Computed values

anti-NiAs-type niobium(III) nitride; r2SCAN; highest phonon frequency ω_max: 664 cm^-1; average phonon wavenumber: 392 cm^-1; Debye temperature θD from the average phonon frequency: 752 K; width of the largest phonon bandgap: 96 cm^-1; vibrational zero-point energy: 72.9 meV per atom; specific isochoric heat capacity cv at T = 298 K: 0.343 J g⁻¹ K⁻¹ [observed: NbN (hexagonal epsilon-NbN, P63/mmc): Debye temperature 738 K (ceramic, 300 K, from elastic constants, ultrasonic interferometry)]
perovskite O3SmV; r²SCAN+U; highest phonon frequency ω_max: 702 cm^-1; average phonon wavenumber: 341 cm^-1; Debye temperature θD from the average phonon frequency: 654 K; width of the largest phonon bandgap: 90 cm^-1; vibrational zero-point energy: 63.4 meV per atom; specific isochoric heat capacity cv at T = 298 K: 0.392 J g⁻¹ K⁻¹
WMo2Te2Se2S2 (space group P3m1); r²SCAN+rVV10 (remark: has imaginary modes; may be too low, without LO-TO splitting); highest phonon frequency ω_max: 411 cm^-1
tetragonal Ag6GeO8S (space group No. 141); r2SCAN (remark: may be too low, without LO-TO splitting); highest phonon frequency ω_max: 1086 cm^-1
β-technetium(III) chloride; r²SCAN+rVV10 (remark: may be too low, without LO-TO splitting); highest phonon frequency ω_max: 391 cm^-1
rhombohedral lithium hexafluoroaurate (space group No. 148); r2SCAN; highest phonon frequency ω_max: 670 cm^-1; zone-center wavenumber νLO of the highest longitudinal mode: 669 cm^-1; average phonon wavenumber: 309 cm^-1; Debye temperature θD from the average phonon frequency: 593 K; width of the largest phonon bandgap: 204 cm^-1; vibrational zero-point energy: 57.5 meV per atom
tetragonal AgO8Te2Y (space group No. 82); r2SCAN; highest phonon frequency ω_max: 811 cm^-1; zone-center wavenumber νLO of the highest longitudinal mode: 807 cm^-1; average phonon wavenumber: 338 cm^-1; Debye temperature θD from the average phonon frequency: 648 K; width of the largest phonon bandgap: 281 cm^-1; vibrational zero-point energy: 62.8 meV per atom
orthorhombic barium protactinium oxide (Ba2PaO4) (space group No. 55); r2SCAN (remark: may be too low, without LO-TO splitting); highest phonon frequency ω_max: 507 cm^-1
Bi3SbS6 (space group P21/m); r²SCAN+rVV10; highest phonon frequency ω_max: 312 cm^-1; zone-center wavenumber νLO of the highest longitudinal mode: 312 cm^-1; average phonon wavenumber: 153 cm^-1; Debye temperature θD from the average phonon frequency: 294 K; width of the largest phonon bandgap: 0 cm^-1; vibrational zero-point energy: 28.5 meV per atom
K4BaV2S8 (space group Ibam); r²SCAN+rVV10; highest phonon frequency ω_max: 537 cm^-1; zone-center wavenumber νLO of the highest longitudinal mode: 536 cm^-1; average phonon wavenumber: 189 cm^-1; Debye temperature θD from the average phonon frequency: 362 K; width of the largest phonon bandgap: 203 cm^-1; vibrational zero-point energy: 35.1 meV per atom
rhombohedral manganese chromium sulfide (Mn3CrS6) (space group No. 148); r2SCAN; highest phonon frequency ω_max: 332 cm^-1; average phonon wavenumber: 206 cm^-1; Debye temperature θD from the average phonon frequency: 395 K; width of the largest phonon bandgap: 0 cm^-1; vibrational zero-point energy: 38.3 meV per atom; specific isochoric heat capacity cv at T = 298 K: 0.556 J g⁻¹ K⁻¹